With rVV10, we obtain for SnC2N2Te2 (P-1, triclinic) a calculated band-gap energy of 1.52 eV.
With AM05, we obtain for TiFeIrGa (F-43m, cubic) a volume per atom of 13.0 A^3/atom.
Calculations on NbIrAgPt (Pmmm, orthorhombic) with MACE-MPA-0 (machine-learned potential) yield a formation energy per atom of -0.14 eV per atom.
With LDA, we obtain for Cs4STe (R-3m, rhombohedral) (remark: doubtful: it includes the strain energy of another functional's geometry) a formation energy per atom of -1.09 eV per atom.
With LDA+U, we obtain for CuAlI4 (I-4, tetragonal) an average high-frequency dielectric constant of 4.227, an isotropically averaged refractive index n(λ → ∞) of 2.056 and an optical anisotropy Δn (n_e − n_o) of 0.065.
With MACE-MPA-0 (machine-learned potential), we obtain for WTa2 (P-1) a formation energy per atom of -0.05 eV per atom.
With LDA, we obtain for Rb2CdGeS4 (I-4, tetragonal) a volume per atom of 26.4 A^3/atom.
With PBEsol, we obtain for Zn2SSe (R3m, rhombohedral) (+1% (0001) biaxial strain) a strain-induced change in total energy of 1.288 meV atom⁻¹ and a mean in-plane normal stress in the tension-positive convention of 1.402 GPa.
With r2SCAN, we obtain for CaZrP2 (R-3m) a (ρλ)_c of 82.73 10⁻¹⁶ Ω m².
With r2SCAN, we obtain for scheelite-type ScVO4 a minimum optical phonon frequency ω_min at the Γ point (imaginary modes negative) of 184.6 cm^-1, a directionally averaged lattice thermal conductivity κ_L at 300 K of 5.357 W m⁻¹ K⁻¹, a lattice thermal conductivity perpendicular to the c axis at 300 K of 5.994 W m⁻¹ K⁻¹, a c-axis lattice thermal conductivity at 300 K of 4.082 W m⁻¹ K⁻¹ and an isotropic average of the lattice thermal conductivity tensor at 300 K in the absence of isotopic disorder of 5.359 W m⁻¹ K⁻¹.
Calculations on Heusler TiCu2Al (+1.5% axial strain in the [110] direction) with r2SCAN (remark: without LO-TO splitting) yield a highest Γ-point phonon frequency of 305 cm^-1.
Calculations on Sc2PbSnO6 (R-3, rhombohedral) with PBEsol (remark: doubtful) yield a directionally averaged lattice thermal conductivity κ_L at 300 K of 3.150 W m⁻¹ K⁻¹, a c-axis lattice thermal conductivity at 300 K of 2.399 W m⁻¹ K⁻¹ and an isotropic average of the lattice thermal conductivity tensor at 300 K in the absence of isotopic disorder of 3.155 W m⁻¹ K⁻¹.
Calculations on CaAuGe (P-6m2, hexagonal) (using the BaAuGe cell parameters) with r2SCAN yield a minimum optical phonon frequency ω_min at the Γ point (imaginary modes negative) of 27.93 cm^-1.
Calculations on Nb2S (P4/nmm, tetragonal) with LDA yield a mean density of states in a window of roughly ±0.4 eV centred on E_F of 0.602 states/eV per atom.
Calculations on AlBAs2 (P-4m2, tetragonal) (-1% (001) biaxial strain) with PBEsol yield a strain-induced change in total energy of 1.998 meV atom⁻¹ and a mean in-plane normal stress in the tension-positive convention of -1.785 GPa.
With PET-OMat-S (machine-learned potential), we obtain for InGa5As6 (P31m, trigonal) a modulus of rigidity (Hill average) of 33.84 GPa, a Hill-averaged Young's modulus of 84.36 GPa, a Γ-point frequency of the computational cell's topmost phonon branch of 251.0 cm^-1, an enthalpy of mixing ΔH_mix from the P63mc end members InAs and GaAs of 6.175 meV atom⁻¹, a Poisson's ratio ν_H in the Hill approximation of 0.246 and an empirically estimated Vickers hardness of 5.110 GPa.
Calculations on Pb2Mn2S3Te (Pm, monoclinic) with PBEsol yield a volume per atom of 25.4 A^3/atom.
With LDA, we obtain for Sb4SSeTe4 (Cm, monoclinic) (remark: doubtful: it includes the strain energy of another functional's geometry) a formation energy per atom of -0.14 eV per atom.
Measurements on unstrained MgTe (P63mc) find a volume of 33.00 Å³/atom (diffraction). With r2SCAN, we obtain for NiAs-type MgTe (+1.5% (11-20) biaxial strain) a volume per atom of 26.8 A^3/atom.
With PBEsol, we obtain for Sr2MnZnO2Se2 (Cm) a volume per atom of 20.2 A^3/atom.
Experimentally, AgAlSe2 (chalcopyrite, I-42d) has a band gap of 2.55 eV. Calculations on AgAlSe2 (R-3m, rhombohedral) with WC yield a calculated lowest direct bandgap of 1.232 eV.
Calculations on LuZr2N3 (P-3m1, trigonal) with vdW-DF-cx+U+SOC yield a mean density of states in a window of roughly ±0.2 eV centred on E_F of 0.257 states/eV per atom.
With PET-OMAD-S (machine-learned potential), we obtain for Ca4PTe2Cl (I4/mmm, tetragonal) a minimum optical phonon frequency ω_min at the Γ point (imaginary modes negative) of 47.35 cm^-1.
Calculations on Ba4AsTe2I (I4/mmm, tetragonal) (using the Ba4SbTe2I cell parameters) with PBEsol (remark: without LO-TO splitting) yield a highest Γ-point phonon frequency of 145 cm^-1.
With PBEsol, we obtain for Ti2Si3C5 (R3m, rhombohedral) a bulk modulus K of 198 GPa.
Calculations on NbB4 (Immm) with PET-OMat-S (machine-learned potential) yield a volume per atom of 9.2 A^3/atom.
Calculations on Mn3PdC (Pm-3m, cubic) with HSE06 (remark: not the ground state) yield a mean density of states in a window of roughly ±0.2 eV centred on E_F of 0.340 states/eV per atom, a spin polarization ratio near the Fermi energy of -4.05 % and a maximum local spin moment of 3.868 μ_B.
With PBEsol+SOC, we obtain for CdCoOS (P4/nmm, tetragonal) a magnetic moment per atom of 0.22 μ_B/atom.
With GFN1-xTB (tight binding), we obtain for SnSi7 (Cmm2, orthorhombic) a volume per atom of 24.3 A^3/atom.
Calculations on MnRh2Al3 (P4/mmm) (-0.75% biaxial strain in the (001) plane) with HSE06 yield a minimum optical phonon frequency ω_min at the Γ point (imaginary modes negative) of 112.9 cm^-1.
Calculations on RuPt (P-3m1, trigonal) with MS-B86bl yield a mean density of states in a window of roughly ±0.2 eV centred on E_F of 1.266 states/eV per atom and an average v_F of 3.967 10⁵ m/s.
With PBEsol, we obtain for K2H2Te (C2/c, monoclinic) a formation energy per atom of -0.61 eV per atom.